First-principles data

With r²SCAN, we obtain for Fe10AlB3 (Fm-3m) a calculated energy band gap of 0.00 eV.
Calculations on NaCoH4 (Cmcm) with r²SCAN yield a net spin moment of 0.00 Bohr magnetons per atom.
With r²SCAN+rVV10, we obtain for MoMnSb2 (molybdenum manganese antimonide) (P3m1, No. 156) a density of 7.29 g cm⁻³, a decomposition energy (negative if stable) of 62 meV atom⁻¹, an E_coh of 3.83 eV/atom and a Fermi-level density of states of 0.42 per eV per atom.
Calculations on NiCuSi2 (nickel copper silicide) (P-3m1, No. 164) with r²SCAN yield a V/N of 13.3 A^3/atom.
With r²SCAN+rVV10, we obtain for ScC3N5 (Imm2, No. 44) a net spin moment of 0.00 Bohr magnetons per atom.
With r²SCAN, we obtain for Li4Ba2Fe2Al2As5P (Pmm2) a modulus of rigidity of 36 GPa and a Young's modulus E of 89 GPa.
Calculations on SrAl2S4 (strontium thioaluminate) (I-4, No. 82) with r²SCAN yield a V/N of 24.4 A^3/atom.
With the RPA on formation and cohesion (on r²SCAN's orbitals), we obtain for 1T-zirconium ditelluride (P-3m1, No. 164) (remark: from hcp Zr) a random-phase-approximation (RPA) formation energy of -1.01 eV/atom. As measured, it has a formation enthalpy of -294.1 kJ/mol, or -1.016 eV/atom (powder, 298.15 K, fluorine combustion calorimetry).
With r²SCAN+U, we obtain for Cs2PbFeI5F (Cm) an E_f of -1.33 eV/atom.
Calculations on Y2MgO4 (P21/m) with r²SCAN yield a V/N of 12.9 A^3/atom.
With r²SCAN, we obtain for Mg7Mn4AlH24 (P-42m) a V/N of 7.4 A^3/atom.
With r²SCAN, we obtain for the (103) surface plane of Ni-Pd compound Ni2Pd3 (I4/mmm, No. 139) a vacuum work function of 4.77 eV.
With r²SCAN, we obtain for Mg2MnRuN4 (magnesium manganese ruthenium nitride) (P-1, No. 2) a net spin moment of 0.00 Bohr magnetons per atom.
With r²SCAN+rVV10, we obtain for YMg3AsP2 (P21/m, No. 11) a V/N of 20.9 A^3/atom.
Calculations on CoPd2ZrO6 (cobalt palladium zirconium oxide) (P1, No. 1) with r²SCAN+U yield a net spin moment of 0.00 Bohr magnetons per atom.
Calculations on CuMgSnVO6 (P-1) with r²SCAN+U yield a net spin moment of 0.00 Bohr magnetons per atom.
With r²SCAN+U, we obtain for YCoMnO5 (yttrium cobalt manganese oxide) (P-1, No. 2) an E_f of -2.28 eV/atom.
With r²SCAN+rVV10, we obtain for ReBr2Cl2 (Fdd2) a maximum atomic magnetic moment μ_max of 1.53 Bohr magnetons, a magnetic polarization J of 0.00 T and a magnetic energy difference ΔE = E_other − EFM (lowest-energy other order) of -48.1 meV per magnetic atom.
With r²SCAN+U, we obtain for Ca4Cu2Fe2O9 (Pmc21) a calculated energy band gap of 0.24 eV.
With r²SCAN, we obtain for YNb3C3 (yttrium niobium carbide) (P42/mnm, No. 136) an E_f of -0.65 eV/atom.
Calculations on the Ti-In-Sn compound TiIn2Sn (Pbam, No. 55) with r²SCAN yield a net spin moment of 0.00 Bohr magnetons per atom.
Calculations on La4As3 (lanthanum arsenide) (I-43d, No. 220) with r²SCAN yield a net spin moment of 0.00 Bohr magnetons per atom.
With derived from the RPA on the spins' coupling (on r²SCAN+U's orbitals), we obtain for KFeO2 (P212121) a RPA stabilization energy of the lowest antiferro- or ferrimagnetic order over FM of 311 meV per magnetic atom.
With r²SCAN, we obtain for LiReO4 (lithium perrhenate) (P1, No. 1) an E_f of -1.98 eV/atom. In the lab, LiReO4 (phase not stated) shows a formation enthalpy of -253.4 kcal/mol (298 K).
With r²SCAN, we obtain for Ni4AlAs3 (nickel aluminum arsenide) (P-6m2, No. 187) a modulus of rigidity of 51 GPa and a Young's modulus E of 138 GPa.
Calculations on Cu6ThO8 (copper thorium oxide) (Fm-3m, No. 225) with r²SCAN yield a maximum atomic magnetic moment μ_max of 0.54 Bohr magnetons, a magnetic polarization J of 0.00 T and a magnetic energy difference ΔE = E_other − EFM (lowest-energy other order) of -73 meV per magnetic atom.
With r²SCAN+U, we obtain for NiO (P63/mmc) a maximum atomic magnetic moment μ_max of 1.65 Bohr magnetons, a magnetic polarization J of 0.00 T and a magnetic energy difference ΔE = E_other − EFM (lowest-energy other order) of -98 meV per magnetic atom. Experimentally, NiO (rock salt, Fm-3m) has an ordered moment of 2 μB (for Ni).
With r²SCAN+rVV10, we obtain for VSb3S6 (P21/m, No. 11) a maximum atomic magnetic moment μ_max of 1.71 Bohr magnetons, a magnetic polarization J of 0.00 T and a magnetic energy difference ΔE = E_other − EFM (lowest-energy other order) of -1 meV per magnetic atom.
With r²SCAN, we obtain for V2FeC2 (vanadium iron carbide) (I4/mmm, No. 139) a bulk modulus B of 235 GPa.
Calculations on BaSr2Tc3O9 (barium strontium technetium oxide) (I4/mmm, No. 139) (transition: Néel) with HSE06 fit to orders, Monte Carlo yield a T_N from exchange constants fitted to HSE06 energies of spin configurations of 830 K.
With r²SCAN, we obtain for the (01-15) surface of Ba3Sb2O8 (R-3m) an E_surf of 0.61 J/m^2.
Calculations on Cs4SiBr3 (I-43m, No. 217) with r²SCAN yield an E_f of -1.53 eV/atom.